Calculated properties

compound	symmetry	case	method	remark	calculated bandgap energy [eV]	measured
ZrGe2	P4/nmm	-	DFT-HSE06	-	0.00	ZrGe2 (oC12 (ZrSi2), Cmcm): band gap = 0 eV (a metal, no gap)
intermetallic CoNi	R3̄m, no. 166	9 GPa	DFT-PBEsol	-	0.00	-
N₂O	Pnma, no. 62	-	DD-RSH-CAM	-	11.28	-
RhAg2Cu2Al5	Cm	-	HSE03	-	0.00	-
scandium bismuth oxide (Sc₃BiO)	Pm3̄m, no. 221	using the Sc₃InO cell parameters	DFT-PBEsol	-	0.00	-
zirconium selenide (ZrSe₃)	Cmcm, no. 63	3 GPa	HSE06+D3(BJ)	-	0.62	ZrSe3 (ZrSe3 type, P21/m) at ambient pressure: optical gap = 1.2 eV (optical absorption)
zirconium titanium silicide (Zr₃Ti₂Si₃)	Cmcm, no. 63	ε_biax = -0.5% in the (100) plane	DFT-PBEsol	-	0.00	-
C₁₈H₁₄O₂Se₂	P1̄, no. 2	(010) biaxial strain, ε_∥ = +1.5%, ε_⊥ = 0	DD-r2SCANH	doubtful: the k-mesh, or the interpolation on it, may be too coarse	1.38	-
BeCuGaS3	Cc	on the lattice of BeCuGaSe3	DFT-HSE06	-	2.12	-
C4H5N3Te	P-1	-	HSE03+SOC	-	3.35	-
LaCmBr3Cl3	P-6	+3% uniaxial strain along [11-20], other dimensions held	DFT-HSE06	-	4.93	-
hafnium titanium oxide (HfTi₇O₁₆)	P1, no. 1	uniaxial strain ε = -1% along [001]	GW (G₀W₀@r2SCAN)	-	3.86	-
CoAgCu3	R3m	-2% biaxial strain in the (0001) plane	DFT-r2SCAN	-	0.00	-
magnesium silver manganese oxide (MgAg₂MnO₄)	P2/m, no. 10	ε_biax = -2.25% in the (001) plane	N12	-	0.15	-
intermetallic PtPd₂Al	P4/mmm, no. 123	-	DFT-PBEsol	-	0.00	-
sodium mercury indium sulfide (NaHg₂InS₄)	Cm, no. 8	using the AgHg₂InS₄ cell parameters	DFT-PBEsol	-	0.49	-
monoclinic La₂Ti₂O₇	-	-	DFT-HSE06	-	4.48	band gap = 3.8 eV (monoclinic perovskite)
C₁₄H₁₄N₄O₄	P1̄, no. 2	2 GPa	GW (G₀W₀@PBE)	-	3.95	-
LiMgFeO3	Imm2	+1.5% uniaxial strain along [001], other dimensions held	DFT-r2SCAN	-	1.49	-
PdO₂F₂	P1̄, no. 2	1 GPa	DD-RSH-CAM	-	3.24	-
Co2Al3	P-3m1	+2% biaxial strain in the (11-20) plane	rMGGAC	-	0.00	-
InGaAl₈As₄P₆	Pm, no. 6	ε_biax = +1.5% in the (001) plane	GW (G₀W₀@PBEsol)	-	1.96	-
Al₂B₂N₃As	Imm2, no. 44	-	rev-vdW-DF2	-	1.29	-
γ-CuTi-type TiAg	-	+1.6% strain along [110], no Poisson relaxation	DFT-r2SCAN	-	0.00	-
TaSn	I4/mmm	-	OFR2	-	0.00	-
copper indium silicide (Cu₂In₃Si₂)	C2/m, no. 12	-	optB88-vdW	-	0.00	-
cubic SrTiO₃	Pm3̄m, no. 221	ε_biax = -2.4% in the (111) plane	GW (G₀W₀@r2SCAN)	-	3.46	unstrained SrTiO3 (perovskite, Pm-3m): band gap = 3.25 eV (ellipsometry)
EuLiTeF	P4/nmm, no. 129	-	DFT-PBEsol	-	0.32	-
titanium niobium hafnium silicide (Ti₂NbHfSi₄)	Pmmm, no. 47	-	DFT-HSE06	-	0.00	-
GeZrO3	R3m	-	QSGW	doubtful: the step to a band edge, which was taken from another method's bands, may not hold here	6.16	-
intermetallic AgAl₃	P6₃/mmc, no. 194	-	DFT-HSE06	-	0.00	-
C12H12Br4CuN2	P-1	-0.8% biaxial strain in the (100) plane	HSE06+D3(BJ)	doubtful: a missing or small moment may come from starting with too little spin, or none	0.00	-